Simulation summary

[r2SCAN meta-GGA] Y3InO6 in R-3, (21-34) surface: ionization potential (IP) = 4.77 eV
[r2SCAN meta-GGA] antifluorite dipotassium monoxide(211) surface: E_surf = 0.41 J/m^2
[r2SCAN meta-GGA] DyTcFe in Imma: G-modulus = 46 GPa, Young's modulus of elasticity = 124 GPa
[r2SCAN meta-GGA] Zr3GaN in Cmcm, no. 63: ρ(300 K) for 8 nm × 8 nm wire (r2SCAN, SOC-corrected where applicable) = 23.7 uOhm cm, Drude relaxation time at 300 K (r2SCAN, with any spin-orbit correction) = 9.9 fs, phonon contribution to the resistivity at 77 K from Ziman's formula with the r2SCAN functional and any spin-orbit coupling (SOC) correction = 4.40 uOhm cm, r2SCAN plasma energy including any spin-orbit correction = 3.84 eV, (1/ρ)(dρ/dT) of the phonon-limited resistivity at 300 K in r2SCAN with any SOC correction = 0.380 % per K, resistivity anisotropy ρ_max/ρ_min (r2SCAN, with any spin-orbit correction) = 5.23
[r2SCAN meta-GGA] delta1-lithium zinc orthophosphate: atomic volume = 11.8 Å3/atom; vs experiment: LiZnPO4 (Cc): volume = 12.02 Å³/atom (diffraction)
[r2SCAN meta-GGA] Ti2Nb2C3 in R-3m, no. 166: atomic volume = 11.8 Å3/atom
[r2SCAN meta-GGA] Ag2HfIn(111) surface in Fm-3m, no. 225: E_surf = 1.19 J/m^2
[Boltzmann equation in r²SCAN, with As's mass set to 28] Mg2AsN3 in Cmc2_1, no. 36, temperature: 300, mass of: As, mass: 28.0: average lattice thermal conductivity at 300 K (BTE, r2SCAN) with the atomic mass of one element changed = 46.36 W/(m·K), maximum directional κL at 300 K from the r2SCAN phonon Boltzmann transport equation with one element's mass modified = 52.83 W/(m·K), lowest directional κL at 300 K (r2SCAN, phonon BTE, mass of one element altered) = 40.54 W/(m·K), lattice thermal conductivity anisotropy κ_max/κ_min at 300 K with one element's mass changed (BTE, r2SCAN) = 1.30, κ_lat (avg., isotopically pure, 300 K, r2SCAN-BTE, mass of one element modified) = 48.58 W/(m·K), mean fractional linewidth ⟨Γ/ω⟩ at T = 300 K from the phonon BTE (r2SCAN, one element assigned a different mass) = 0.58 %